Rh2In2Sn [P-3m1] by HISS → wavenumber of the lowest-lying optical phonon at the Brillouin zone centre (negative if imaginary) 117.3 cm^-1
orthorhombic Pb₂ZnS₂Se [Cmc2₁], biaxial ε_∥ = -0.5%, (001) plane by PET-OMAD-S (machine-learned potential) → E(ε) − E(0) 0.313 meV atom⁻¹, direction-averaged in-plane stress σ_ip (positive for tension) -0.373 GPa
monoclinic Sc₃InGa₂Al₄Sb₁₀ [C2] by PET-MAD-S 1.6 (machine-learned potential) → wavenumber of the lowest-lying optical phonon at the Brillouin zone centre (negative if imaginary) 30.20 cm^-1
tetragonal Co₂AgCu₃ [P4/mmm] by r²SCAN → theoretical E_g 0.00 eV
tetragonal NbMoCr₂N₂ [P4mm], biaxial ε_∥ = -1.5%, (001) plane by SevenNet-l3i5 (machine-learned potential) → E(ε) − E(0) 6.173 meV atom⁻¹, direction-averaged in-plane stress σ_ip (positive for tension) -5.783 GPa
trigonal Au₃InBi [P3m1], biaxial ε_∥ = +1%, (0001) plane by r²SCAN (remark: doubtful) → E(ε) − E(0) 1.433 meV atom⁻¹
hexagonal MnMoF₆ [P6₃/mmc] by TM → density of states N(E) averaged over approximately E_F ± 0.4 eV 0.643 states/eV per atom, spin polarisation near the Fermi level 3.24 %, largest atomic spin magnetic moment 4.718 Bohr magnetons
CoPtNi2Si5 [Imm2] by GGA-PBEsol → E_f -0.45 eV per atom
LuAgO2 [P63/mmc] by WC → mean atomic volume 15.4 Å3/atom
Li2Nb2Se3S [P3m1] by GGA-PBEsol → elastic constant C13 39.86 GPa, elastic constant C33 116.5 GPa, elastic constant C44 48.50 GPa, ν_H 0.218, longitudinal sound velocity v_l (polycrystalline) 5.126 km s⁻¹, polycrystalline transverse sound velocity 3.078 km s⁻¹
cubic P [Pm3̄m], 2.5 GPa by r2SCAN+D3(BJ) → mean atomic volume 13.8 Å3/atom; vs observed: P (Cmce) at ambient pressure: volume 19.03 Å³/atom (293 K, diffraction)
orthorhombic LaSO [Cmce], biaxial ε_∥ = -2.4%, (010) plane by GGA-PBEsol → electron effective mass m* 0.64 m₀